Simulation summary

Al3 Zr2 (110) surface (P4/m), 18.7 Å thin film by r2SCAN -> average nearest-neighbor distance ⟨dNN⟩ 2.841 Å, film thickness (nucleus to nucleus) 17.70 Å, minimum distance between any two atoms 2.726 Å
ordered In0.5GaAl0.5O3 (11-20) surface (R-3), 7.8 Å thin film by SevenNet-l3i5 (machine-learned potential) -> surface energy 1.05 J/m²
Ir1 La4 S1 Se2 (P2/m), neutral S on the Se site (site 2 of 2), 32-atom cell, chemical potentials of the pure elements by PBEsol -> energy of formation -0.26 eV
Al3 Ge2 Sc2 (C2/m) by r2SCAN -> elastic-constant Debye temperature TD 497.8 K
Ge4 Ir3 La2 Rh1 (P-4m2), neutral Rh on the Ge site (site 1 of 3), 30-atom cell, chemical potentials of the pure elements by r2SCAN -> energy of formation 1.10 eV
Nb1 Rh2 Zn1 (I4/mmm), neutral Rh-site vacancy, 32-atom cell, chemical potentials of the pure elements by HSE06 (remark: doubtful: it includes the strain energy of another functional's geometry) -> energy of formation 3.19 eV
Ge1 Si2 Ti2 V1 (Cmmm), neutral vanadium on the Ge site, 36-atom cell, chemical potentials of the pure elements by PBEsol -> energy of formation 0.71 eV
ordered Mo0.5W0.5O3 (P1) by N12 (remark: doubtful) -> polycrystalline P-wave velocity 5.817 km s⁻¹, transverse sound velocity vt of the polycrystalline aggregate 2.682 km s⁻¹, elastic-constant Debye temperature TD 374.2 K
ordered Cd0.8Hg0.2Te0.1S0.3Se0.6 (Pm) by Stillinger-Weber (force field) -> mean atomic volume 27.5 Å³/atom
Fe1 Hf4 Si1 (P4/mcc) by mBEEF (remark: doubtful: it includes the strain energy of another functional's geometry) -> heat of formation -0.35 eV/atom
In1 Sb5 Te9 (Cm), sheet, number of layers: 1 by r²SCAN+D3(BJ) (remark: doubtful) -> CBM depth below vacuum 4.55 eV
ordered Hf0.6Zr0.4N (Cm), neutral Zr-site vacancy (site 1 of 2), 30-site supercell by HSE06 -> average DOS within approximately ±0.4 eV of the Fermi level 0.244 states/eV per atom
LuVO4 (C2/c) by DSH -> calculated max. energy gap near EF 5.621 eV, calculated occupied-unoccupied gap 5.621 eV; vs experiment: LuVO4 (I41/amd): band gap 3.76 eV (optical absorption)
ScHfPt (Pnma), neutral O interstitial, 24-atom cell by r2SCAN -> maximum host-atom displacement Δr_max 0.423 Å
In1 Pd3 (0001) surface (P6_3/mmc), 20.4 Å thin film by rev-vdW-DF2 -> E_vac − EF 5.11 eV
ordered In0.75Al0.25P (R-3m), neutral Al interstitial, 32-site supercell by r²SCAN+SOC -> average DOS within approximately ±0.4 eV of the Fermi level 0.271 states/eV per atom